Calculated properties

monoclinic TiMoSi$_{2}$ (P2$_{1}$/m, #11) was studied in GGA-PBE, where its density of states within about 0.2 eV of the Fermi energy equals 0.538 states/eV per atom.

ReAuZn2 (P4/mmm) was studied in LDA (VWN), where its density of states within about 0.2 eV of the Fermi energy equals 0.575 states/eV per atom and its mean Fermi speed equals 4.475 10⁵ m/s.

monoclinic Ti$_{2}$PtPdSi$_{4}$ (Pm, #6) (at 7.5 GPa) was studied in GGA-PBE, where its density of states within about 0.2 eV of the Fermi energy equals 0.414 states/eV per atom.

In experiments on unstrained FeNi (alloy, Fm-3m), the ordered moment is 2.6 μB (for Fe, neutron diffuse scattering). Within rSCAN, L10 FeNi (+2% biaxial strain in the (001) plane) is found to have a density of states within about 0.2 eV of the Fermi energy of 0.666 states/eV per atom, a mean Fermi speed of 4.830 10⁵ m/s, a spin polarization near E$_{F}$ of -59.00 %, a max. atomic spin moment m$_{s}$ of 2.940 Bohr magnetons, an E(ε) − E(0) of 6.668 meV/atom and an average in-plane normal stress (+ tensile, − compressive) of 5.107 GPa.

Within vdW-DF-C09, Nb3Si (Pm-3m) is found to have a density of states within about 0.2 eV of the Fermi energy of 1.023 states/eV per atom and a mean Fermi speed of 3.351 10⁵ m/s.

Within optB88-vdW, hexagonal zinc tin nitride (ZnSnN$_{2}$) (P$\bar{6}$m2, #187) is found to have a density of states within about 0.2 eV of the Fermi energy of 0.256 states/eV per atom and a mean Fermi speed of 2.914 10⁵ m/s.

tetragonal Hf$_{3}$NbN$_{4}$ (P4/mmm, #123) was studied in GGA-PBEsol, where its density of states within about 0.2 eV of the Fermi energy equals 0.341 states/eV per atom.

trigonal TiReSe$_{3}$Te (P3m1, #156) (at 6 GPa) was studied in rev-vdW-DF2, where its density of states within about 0.2 eV of the Fermi energy equals 0.894 states/eV per atom.

Within GGA-PBE, tetragonal sodium iron arsenide (NaFeAs) (P4/nmm, #129) is found to have a density of states within about 0.2 eV of the Fermi energy of 0.506 states/eV per atom.

L12 PtNi$_{3}$ was studied in WC, where its density of states within about 0.2 eV of the Fermi energy equals 1.611 states/eV per atom, its mean Fermi speed equals 2.571 10⁵ m/s, its spin polarization near E$_{F}$ equals -62.36 % and its max. atomic spin moment m$_{s}$ equals 0.722 Bohr magnetons.

Within revPBE, orthorhombic W$_{2}$Ti$_{2}$Si$_{3}$Ge (Pmm2, #25) is found to have a density of states within about 0.2 eV of the Fermi energy of 0.420 states/eV per atom.

Within GGA-PBE, cubic PbGe (F$\bar{4}$3m, #216) (on the lattice of SnGe) is found to have a density of states within about 0.2 eV of the Fermi energy of 0.139 states/eV per atom.

Within BLYP, tetragonal RhCuAl$_{2}$ (P4mm, #99) is found to have a density of states within about 0.2 eV of the Fermi energy of 0.463 states/eV per atom and a mean Fermi speed of 4.808 10⁵ m/s.

SrTi3O6 (R32) was studied in TPSS, where its density of states within about 0.2 eV of the Fermi energy equals 0.452 states/eV per atom, its spin polarization near E$_{F}$ equals 94.35 % and its max. atomic spin moment m$_{s}$ equals 1.063 Bohr magnetons.

Within GGA-PBEsol, trigonal PbZrNAs (P3m1, #156) (on the lattice of PbVNAs) is found to have a density of states within about 0.2 eV of the Fermi energy of 0.378 states/eV per atom and a mean Fermi speed of 7.559 10⁵ m/s.

Within PBE+D3(BJ), rhombohedral magnesium silicon phosphide (MgSiP$_{2}$) (R$\bar{3}$m, #166) is found to have a density of states within about 0.2 eV of the Fermi energy of 0.383 states/eV per atom and a mean Fermi speed of 5.572 10⁵ m/s.

orthorhombic ZrGeSi (F222, #22) (on the lattice of TiGeSi) was studied in LDA, where its density of states within about 0.2 eV of the Fermi energy equals 0.309 states/eV per atom.

monoclinic Pt$_{2}$PdNiSi$_{4}$ (Pm, #6) (at 5 GPa) was studied in GGA-PBE, where its density of states within about 0.2 eV of the Fermi energy equals 0.287 states/eV per atom.

tetragonal SnOS (P4/nmm, #129) was studied in LDA, where its density of states within about 0.2 eV of the Fermi energy equals 0.473 states/eV per atom.

Within WC, trigonal divanadium nitride (V$_{2}$N) (P$\bar{3}$m1, #164) (on the lattice of Ta2N) is found to have a density of states within about 0.2 eV of the Fermi energy of 0.692 states/eV per atom and a mean Fermi speed of 2.775 10⁵ m/s.

monoclinic Li$_{4}$Mg (C2/m, #12) (+1.5% biaxial strain in the (001) plane) was studied in LDA (VWN), where its density of states within about 0.2 eV of the Fermi energy equals 0.508 states/eV per atom.

Within vdW-DF, orthorhombic MnFeCo$_{3}$Ni$_{3}$ (Pmm2, #25) (on the lattice of MnFePd3Ni3) is found to have a density of states within about 0.2 eV of the Fermi energy of 1.088 states/eV per atom, a spin polarization near E$_{F}$ of -62.53 % and a max. atomic spin moment m$_{s}$ of 3.338 Bohr magnetons.

Within GGA-PBE, trigonal Sc$_{2}$YN$_{3}$ (P$\bar{3}$m1, #164) (+1% biaxial strain in the (0001) plane) is found to have a density of states within about 0.2 eV of the Fermi energy of 0.019 states/eV per atom.

rhombohedral CaMgGe$_{2}$Si$_{2}$ (R3m, #160) (-3% uniaxial strain along [1-100]) was studied in r²SCAN, where its density of states within about 0.2 eV of the Fermi energy equals 0.160 states/eV per atom.

tetragonal TiNbRu$_{2}$ (P4/mmm, #123) was studied in GGA-PBEsol, where its density of states within about 0.2 eV of the Fermi energy equals 0.760 states/eV per atom and its mean Fermi speed equals 3.512 10⁵ m/s.

tetragonal WTiO$_{4}$ (I$\bar{4}$m2, #119) (at 5 GPa) was studied in optB88-vdW, where its density of states within about 0.2 eV of the Fermi energy equals 0.277 states/eV per atom.

Within r²SCAN, Pb2RuSnO6 (I4/m, #87) is found to have a density of states within about 0.2 eV of the Fermi energy of 0.258 states/eV per atom, a spin polarization near E$_{F}$ of -95.76 % and a max. atomic spin moment m$_{s}$ of 1.481 Bohr magnetons.

VNi2Si (Fm-3m) was studied in GGA-PBEsol, where its density of states within about 0.2 eV of the Fermi energy equals 0.849 states/eV per atom and its mean Fermi speed equals 2.815 10⁵ m/s.

orthorhombic BiSbO$_{2}$Te$_{2}$ (Cmmm, #65) was studied in optB88-vdW, where its density of states within about 0.2 eV of the Fermi energy equals 0.380 states/eV per atom.

Within GGA-PBE, cubic W$_{3}$GaN (Pm$\bar{3}$m, #221) (on the lattice of Cr3GaN) is found to have a density of states within about 0.2 eV of the Fermi energy of 0.379 states/eV per atom.

As measured, unstrained VAu4 (I4/m) has an ordered moment of 1 μB (for V, pulsed-field magnetization). tetragonal VAu$_{4}$ (I4/m, #87) (+1.2% biaxial strain in the (110) plane) was studied in GGA-PBE, where its density of states within about 0.2 eV of the Fermi energy equals 0.902 states/eV per atom, its spin polarization near E$_{F}$ equals 64.63 %, its max. atomic spin moment m$_{s}$ equals 1.915 Bohr magnetons, its E(ε) − E(0) equals 2.264 meV/atom and its average in-plane normal stress (+ tensile, − compressive) equals 1.804 GPa.

Within GGA-PBE, MoAl2 (P4/mmm) (+1.5% biaxial strain in the (001) plane, other dimensions held) is found to have a density of states within about 0.2 eV of the Fermi energy of 0.510 states/eV per atom, a mean Fermi speed of 3.989 10⁵ m/s, an E(ε) − E(0) of 5.964 meV/atom and an average in-plane normal stress (+ tensile, − compressive) of 3.200 GPa.